Calculated properties

| compound | symmetry | case | theory | result | measured |
|---|---|---|---|---|---|
| ZnTi8Sb2 | C2/m | - | r2SCAN | lattice constant a 14.94 Å; lattice constant b 4.016 Å; lattice constant c 6.940 Å; density 5.925 g/cm³; mean distance to the nearest neighbour 2.773 Å; β of the conventional cell 111.4 ° | - |
| Pd3Ta | P21/m | point defect Ni(Pd) (site 4 of 4), sublattice concentration 1/24 | r2SCAN | lattice constant a 4.847 Å; lattice constant b 5.482 Å; lattice constant c 9.242 Å; mean distance from the doped site to its 12 nearest neighbours 2.735 Å; change in volume per atom -0.772 % | - |
| K2H2VOF5 | C2/c | - | HSE06 | lattice constant a 9.829 Å; lattice constant b 8.069 Å; lattice constant c 7.862 Å | - |
| YPt2Pd3 | C2/m | - | r2SCAN | lattice constant a 9.810 Å; lattice constant b 5.662 Å; lattice constant c 7.819 Å | - |
| Cu2BeI4 | I-42m | point defect Pt(Cu), sublattice concentration 1/10 | r2SCAN | lattice constant a 6.042 Å; lattice constant c 11.40 Å; mean distance from the doped site to its 4 nearest neighbours 2.690 Å; change in volume per atom 0.185 % | - |
| PbO2 | Pnma | point defect Hf(Pb), sublattice concentration 1/8 | r2SCAN | lattice constant a 7.970 Å; lattice constant b 3.524 Å; lattice constant c 5.615 Å; mean distance from the doped site to its 7 nearest neighbours 2.167 Å; change in volume per atom -1.415 % | - |
| HgCd5Se4Te2 | Cm | - | HSE06 | lattice constant a 16.45 Å; lattice constant b 4.451 Å; lattice constant c 10.59 Å | - |
| AlGaBAs3 | Imm2 | - | r2SCAN | lattice constant a 3.768 Å; lattice constant b 3.784 Å; lattice constant c 16.51 Å; density 4.688 g/cm³; mean distance to the nearest neighbour 2.302 Å; shortest distance between two atoms 2.198 Å | - |
| RbHgF2Br | P21/m | - | r2SCAN | lattice constant a 6.615 Å; lattice constant b 4.773 Å; lattice constant c 8.222 Å; density 5.202 g/cm³; mean distance to the nearest neighbour 2.343 Å; β of the conventional cell 96.61 ° | - |
| Ti3C2As | P63/mmc | point defect F(C), sublattice concentration 1/16 | r2SCAN | lattice constant a 3.178 Å; lattice constant c 16.81 Å; mean distance from the doped site to its 6 nearest neighbours 2.308 Å; change in volume per atom 0.558 % | - |
| AlCuSTe | Ama2 | - | HSE06 | lattice constant a 8.107 Å; lattice constant b 8.107 Å; lattice constant c 11.19 Å; density 4.520 g/cm³; mean distance to the nearest neighbour 2.389 Å; mean distance from Te to its 4 nearest neighbours 2.593 Å | - |
| ZrPbK2Se4 | P2/m | point defect Sr(K) (site 1 of 2), sublattice concentration 1/8 | r2SCAN | lattice constant a 7.443 Å; lattice constant b 4.153 Å; lattice constant c 7.770 Å; mean distance from the doped site to its 6 nearest neighbours 3.291 Å; change in volume per atom -1.537 % | - |
| CdMg2Se2Te | Cmc21 | - | HSE06 | lattice constant a 13.13 Å; lattice constant b 7.535 Å; lattice constant c 7.089 Å; density 4.228 g/cm³; mean distance to the nearest neighbour 2.629 Å; shortest distance between two atoms 2.576 Å | - |
| SnSi9 | I-4 | - | r2SCAN | lattice constant a 8.761 Å; lattice constant c 5.550 Å | - |
| alpha-MoNiO4 | - | point defect Ir(Mo) (site 2 of 2), sublattice concentration 1/4 | r2SCAN | lattice constant a 9.540 Å; lattice constant b 8.647 Å; lattice constant c 7.694 Å; mean distance from the doped site to its 4 nearest neighbours 1.886 Å; change in volume per atom -0.633 % | - |
| Ga2In2AsSb3 | Pm | point defect Te(Sb) (site 3 of 3), sublattice concentration 1/12 | r2SCAN | lattice constant a 7.239 Å; lattice constant b 4.430 Å; lattice constant c 7.615 Å; mean distance from the doped site to its 4 nearest neighbours 2.840 Å; change in volume per atom 0.846 % | - |
| InIrGd | P31m | point defect Pd(Ir) (next to 6 Gd and 3 In), sublattice concentration 1/9 | PBEsol | lattice constant a 7.446 Å; lattice constant c 3.949 Å; mean distance from the doped site to its 9 nearest neighbours 2.974 Å; change in volume per atom 0.449 % | - |
| CaH2ZnSiO5 | Cc | point defect Cl(O) (site 5 of 5), sublattice concentration 1/20 | r2SCAN | lattice constant a 5.209 Å; lattice constant b 16.18 Å; lattice constant c 5.445 Å; mean distance from the doped site to its 2 nearest neighbours 2.162 Å; change in volume per atom 4.955 % | - |
| RuCaO4 | I41/amd | point defect Na(Ca), sublattice concentration 1/6 | r2SCAN | lattice constant a 7.365 Å; lattice constant c 6.518 Å; mean distance from the doped site to its 8 nearest neighbours 2.514 Å; change in volume per atom 0.133 % | - |
| Ca2N | R-3m | - | r2SCAN | lattice constant a 3.592 Å; lattice constant c 19.31 Å | a = 3.624, c = 19.1 Å (powder diffraction) |
| Cr3Ge | Pm-3n | point defect Ni(Ge), sublattice concentration 1/8 | r2SCAN | lattice constant a 4.536 Å; mean distance from the doped site to its 12 nearest neighbours 2.503 Å; change in volume per atom -0.706 % | - |
| BaCa | R-3m | - | r2SCAN | lattice constant a 4.184 Å; lattice constant c 20.96 Å | - |
| Ti5C4N | R-3m | - | r2SCAN | lattice constant a 3.049 Å; lattice constant c 37.27 Å | - |
| CoVS3 | P21/m | - | r2SCAN | lattice constant a 5.954 Å; lattice constant b 3.282 Å; lattice constant c 8.031 Å; density 4.527 g/cm³; mean distance to the nearest neighbour 2.255 Å; β of the conventional cell 105.6 ° | - |